## Sr2OsTaO6 in C2/m, (20-1)-oriented surface
DFT (r2SCAN) results
work function: 2.9 eV

## Al2TeS2 in I41md
Boltzmann equation in r²SCAN results
share of the lattice thermal conductivity that is tunnelling between modes at 300 K by the Boltzmann equation in r2SCAN: 1.88 %
ratio of the best direction's lattice thermal conductivity to the worst's at 300 K by the Boltzmann equation in r2SCAN: 1.07
lattice thermal conductivity in its worst direction at 300 K by the Boltzmann equation in r2SCAN: 5.01 W/(m K)
mean width of the phonons, as a share of their frequency, at 300 K by the Boltzmann equation in r2SCAN: 0.98 %
mean lattice thermal conductivity in r2SCAN at 300 K: 5.13 W/(m K)

## Y3NiGa10 in Pmmm, (103)-oriented surface, no spin
DFT (r2SCAN) results
surface energy: 1.1 J/m2

## Zr2RuSi2 in C2/m
DFT (r2SCAN) results
resistivity at 300 K of a square wire 8 nm wide in r2SCAN, with any correction for spin-orbit coupling: 78.9 μΩ cm
Drude lifetime of the electrons at 300 K in r2SCAN, with any correction for spin-orbit coupling: 12.2 fs
phonon-limited resistivity at 77 K by Ziman's formula in r2SCAN, with any correction for spin-orbit coupling: 7.68 μΩ cm
plasma energy in r2SCAN, with any correction for spin-orbit coupling: 2.62 eV
rise of the phonon-limited resistivity with temperature at 300 K in r2SCAN, with any correction for spin-orbit coupling: 0.378 % per K
ratio of the highest to the lowest resistivity by direction: 1.71

## Fe2Al2Sb2O9 in Pbam
r²SCAN+U results
shear modulus: 63 GPa
Young's modulus: 157 GPa

## TiO in P-62m
DFT (r2SCAN) results
root-mean-square Fermi velocity: 4.03 10⁵ m/s
plasma frequency along a: 1.89 eV
plasma frequency along b: 1.89 eV
plasma frequency along c: 1.96 eV

## Cs3ErO3 in C2/m
r²SCAN+rVV10 results
density: 5.63 g/cm³
energy above competing phases: 35 meV/atom

## Cd2TeSe in P-4m2, temperature: 300, mass of: Se, mass: 127.6
Boltzmann equation in r²SCAN+rVV10, with Se's mass set to 127.6 results
mean lattice thermal conductivity at 300 K by the Boltzmann equation in r2SCAN, with one element's mass changed: 3.70 W/(m K)
lattice thermal conductivity in its best direction at 300 K by the Boltzmann equation in r2SCAN, with one element's mass changed: 3.78 W/(m K)
lattice thermal conductivity in its worst direction at 300 K by the Boltzmann equation in r2SCAN, with one element's mass changed: 3.52 W/(m K)
ratio of the best direction's lattice thermal conductivity to the worst's at 300 K by the Boltzmann equation in r2SCAN, with one element's mass changed: 1.07
mean lattice thermal conductivity with one isotope of each element at 300 K by the Boltzmann equation in r2SCAN, with one element's mass changed: 3.73 W/(m K)
mean width of the phonons, as a share of their frequency, at 300 K by the Boltzmann equation in r2SCAN, with one element's mass changed: 2.74 %

## chalcopyrite AgGaSe2 in I-42d, temperature: 300
Boltzmann equation in the hybrid HSE06 results
mean lattice thermal conductivity in HSE06 at 300 K: 1.2 W/(m K)
lattice thermal conductivity in its worst direction at 300 K by the Boltzmann equation in HSE06: 1.17 W/(m K)
ratio of the best direction's lattice thermal conductivity to the worst's at 300 K by the Boltzmann equation in HSE06: 1.04
mean width of the phonons, as a share of their frequency, at 300 K by the Boltzmann equation in HSE06: 3.97 %
share of the lattice thermal conductivity that is tunnelling between modes at 300 K by the Boltzmann equation in HSE06: 9.31 %
measured: thermal conductivity 1.2 W/(m K) (295 K)

## Sr2ZnS3 in Pnma
r²SCAN+rVV10 results
bulk modulus: 55 GPa

## POBr3 in Pnma
HSE06+D3 results
magnetic moment: 0.0 μB/atom

## K2SrMgSb2 in Pmc21
AMSET without the carriers' screening of phonons (r²SCAN's bands fitted to HSE06's, with spin-orbit coupling) results
share of polar phonons in the pure crystal's scattering of electrons at 600 K: 97 %
ratio of the best axis's peak power factor with electrons at 600 K by AMSET to the worst axis's at that doping: 3.8
peak power factor with electrons at 600 K by AMSET along the best axis: 5.1 μW/(cm K²)
conductivity with 10¹⁹ electrons per cm³ at 600 K by AMSET: 73 S/cm
mobility with 10¹⁹ electrons per cm³ at 600 K by AMSET: 45 cm²/(V s)

## Li2Cr(CO3)(PO4) in P21
Boltzmann equation in r²SCAN+U results
remark: without scattering by spins
ratio of the best direction's lattice thermal conductivity to the worst's at 300 K by the Boltzmann equation in r2SCAN+U: 1.34
lattice thermal conductivity in its worst direction at 300 K by the Boltzmann equation in r2SCAN+U: 2.34 W/(m K)
mean lattice thermal conductivity in r2SCAN+U at 300 K: 2.76 W/(m K)

## Pb4La2O7 in P-1
hybrid DFT (HSE06) results
volume: 21 Å³/atom
measured: volume 19.57 Å³/atom (293 K, diffraction)

## CdInSbTe in R3m
HSE06+D3 results
magnetic moment: 0.0 μB/atom

## Sc2PdAl in Fm-3m
DFT (r2SCAN) results
spin polarisation of the current, negative for the minority spin: 0.00 %
lowest plasma frequency of any direction: 5.01 eV
highest plasma frequency of any direction: 5.01 eV
resistivity times mean free path: 11.3 10⁻¹⁶ Ω m²
resistivity times mean free path, along the best axis: 11.3 10⁻¹⁶ Ω m²
resistivity times mean free path, along the worst axis: 11.3 10⁻¹⁶ Ω m²